Al2SiS (I-42d, #122), (101) slab by r2SCAN+rVV10 → surface formation energy 1.03 J m-2
AcVO4 (P2_1/c, #14) by r2SCAN+U → V/N 14.9 Å³/atom
Mg2BiN (R-3m, #166), (10-14) slab by r2SCAN+rVV10 → work function φ 3.88 eV
MoNiP8 (P-31c, #163) by r2SCAN meta-GGA → ΔE_f -0.31 eV atom⁻¹
Li2Mo3S4 (P1, #1), light: 405, lifetime: 1, gap: G0W0, bands: semilocal by AMSET (on r2SCAN's bands) → electron drift mobility in the PV cell 33.7 cm²/(V s), hole mobility (μ_h) of the cell's absorber 12.8 cm²/(V s)
Ti3Sn7O20 (Cmmm, #65) by HSE06 hybrid DFT → magnetization M 0.00 μB/atom
LiAgI2 (P3m1) by HSE06 hybrid DFT → calculated direct gap E_g^dir 3.32 eV
Ba2ZnSi2O7 (C2/c) by an optimally tuned hybrid (PBE-based, with a spin-orbit correction) → calculated energy difference ΔE_g between the smallest direct and fundamental band gaps using the optimally tuned (OT) hybrid 0.15 eV
Hf5Si3 (P6_3/mcm, #193), (10-11) slab by r2SCAN meta-GGA → surface formation energy 2.20 J m-2
CeMnH4 (Cmcm, #63) by a test of r2SCAN's magnetic order (no splitting calculated) (remark: not an altermagnet) → mean AM spin splitting at the HSE06 level 0.000 eV
Y3Ni2Si2 (Immm, #71) by r2SCAN meta-GGA → calculated E_g 0.00 eV
Sb2TeSe2 (R3m) by HSE06 hybrid DFT → calculated direct gap E_g^dir 0.64 eV
PdSi2 (Fm-3m) by the RPA on the bulk modulus (on r2SCAN's orbitals) → bulk modulus in the random-phase approximation 137 GPa
LuFe2 (P63/mmc) by r2SCAN meta-GGA → highest magnetic moment on any atom 2.55 μB, μ_0M_s 0.94 T, unsigned degree of spin polarisation at E_F 63 %, min(E_non-FM) − E_FM 28 meV per magnetic atom; vs experimental value: LuFe2 (C15 cubic Laves, Fd-3m): ordered moment 1.7 μB (for Fe, neutron diffraction); LuFe2 (C15, Fd-3m): saturation moment per atom 0.99 μB
Ga8BiAs7 (F-43m, #216) by r2SCAN meta-GGA → density 5.63 g/cm³, energy above the convex hull of competing phases 37 meV per atom, energy of cohesion 3.18 eV atom⁻¹
NdNiSn (Pnma, #62) by r2SCAN meta-GGA → B_0 85 GPa